First-principles data

NaMgBN2 (I-4m2)
functional: DFT-PBEsol
average electron effective mass: 0.46 m_0

NbWRuCu (Pmm2)
functional: DFT-HSE06
remark: doubtful: it includes the strain energy of another functional's geometry
heat of formation: 0.1 eV/atom

Ag2CdSiSe3Te (Cm), -3% biaxial strain in the (100) plane
functional: DFT-PBEsol
E_strain: 9.299 meV atom⁻¹
average in-plane normal stress (+ tensile, − compressive): -1.807 GPa

GaFeN8 (#2)
functional: TM
remark: doubtful: it includes the strain energy of another functional's geometry
heat of formation: 0.5 eV/atom

Sr2GaO3H (#107)
functional: DD-r2SCANH
computed electronic band gap: 5.8 eV

SrPbSO6 (#149)
functional: optB86b-vdW
volume: 14 Å3/atom

Mg5ZnS2Se2Te2 (#1)
functional: r2SCANh
computed electronic band gap: 2.8 eV

CaMg2Pd2 (#139)
functional: DFT-r2SCAN
density of states N(E) averaged over approximately EF ± 0.4 eV: 0.355 states/eV per atom
frequency of the highest optical mode at Γ in the computed cell: 326.8 cm⁻¹

Ta4CoSi (#97), +0.8% uniaxial strain along [110]
functional: DFT-PBEsol
remark: without LO-TO splitting
highest optical phonon frequency at Γ: 429 cm⁻¹

Sc4Rh4Te3S (#215)
functional: r2SCAN+D3(BJ)-ATM
volume: 20 Å3/atom

LaAuZnP2 (#156)
functional: PET-OMat-S (machine-learned potential)
volume: 21 Å3/atom

RaAg2Cl6 (#71)
functional: vdW-DF-cx
density of states N(E) averaged over approximately EF ± 0.2 eV: 0.435 states/eV per atom

Ir2PtCu2Al3 (Cmm2)
functional: DFT (LDA)
volume: 13 Å3/atom

TeAsI (#156)
functional: rVV10
volume: 33 Å3/atom

Ti4NbCo5 (#123)
functional: SevenNet-0 (machine-learned potential)
remark: without LO-TO splitting
highest optical phonon frequency at Γ: 207 cm⁻¹

Cu2CdGeSeTe3 (Cm), +1.5% biaxial strain in the (001) plane, other dimensions held
functional: DFT-r2SCAN
E_strain: 4.377 meV atom⁻¹
average in-plane normal stress (+ tensile, − compressive): 1.653 GPa

TlYTe2 (#160)
functional: vdW-DF3-opt1
remark: without LO-TO splitting
highest optical phonon frequency at Γ: 176 cm⁻¹

Y2S3 (#164)
functional: DFT-r2SCAN
lowest zone-center optical phonon frequency (negative if imaginary): 91.40 cm⁻¹
average high-frequency dielectric constant: 6.303
long-wavelength index of refraction (isotropic average): 2.511
lab value: Y2S3 (P21/m): refractive index 2.61 (at 589 nm)

Ba3Hf3Sb2P4 (#2)
functional: DFT-r2SCAN
lowest zone-center optical phonon frequency (negative if imaginary): 63.24 cm⁻¹

PtCo2Pd (#99)
functional: DFT-PBEsol
density of states N(E) averaged over approximately EF ± 0.2 eV: 0.980 states/eV per atom
Fermi velocity averaged over the Fermi surface: 3.723 10⁵ m/s
spin polarization near the Fermi level: -54.80 %
Hill-averaged shear modulus GH: 102.2 GPa
VRH Young's modulus: 268.0 GPa
elastic modulus C11: 419.6 GPa

BaPt3Cu2 (P6/mmm)
functional: DFT (LDA)
volume: 17 Å3/atom

W2B3 (#44)
functional: MS2
volume: 10 Å3/atom

MgZr3 (#139), +1.5% biaxial strain in the (001) plane
functional: DFT-r2SCAN
computed electronic band gap: 0.0 eV

ZnO2 (#205), -3% biaxial strain in the (001) plane
functional: SevenNet-l3i5 (machine-learned potential)
volume: 10 Å3/atom

Ca2InIO6 (R3)
functional: SevenNet-0 (machine-learned potential)
volume: 16 Å3/atom

Mn2SnSe4 (Cmmm)
functional: DFT-HSE06
computed minimum direct energy gap: 1.323 eV
maximum site-projected spin moment: 4.581 Bohr magnetons

Ag2GeS3 (#9), -0.5% biaxial strain in the (010) plane
functional: HSE03
computed electronic band gap: 1.4 eV
lab value: unstrained Ag2GeS3 (Cmc21): band gap 2.04 eV (powder, UV-vis diffuse reflectance)

Mg2HgZnS4 (#156)
functional: DFT-HSE06
remark: without LO-TO splitting
highest optical phonon frequency at Γ: 383 cm⁻¹

La2AuSi (#47)
functional: DFT-PBEsol
density of states N(E) averaged over approximately EF ± 0.2 eV: 0.717 states/eV per atom
Fermi velocity averaged over the Fermi surface: 3.595 10⁵ m/s
Hill-averaged shear modulus GH: 21.32 GPa
VRH Young's modulus: 58.11 GPa
direction-averaged ωp: 3.986 eV
product of resistivity and electron mean free path, averaged over directions: 16.68 10⁻¹⁶ Ω m²

HgZn2SeTe2 (#44)
functional: HISS
remark: without LO-TO splitting
highest optical phonon frequency at Γ: 202 cm⁻¹

WAl2 (#63)
functional: DFT-r2SCAN
heat of formation: -0.1 eV/atom

Ga2Al2S2TeSe3 (#1)
functional: DFT-PBEsol
εs: 10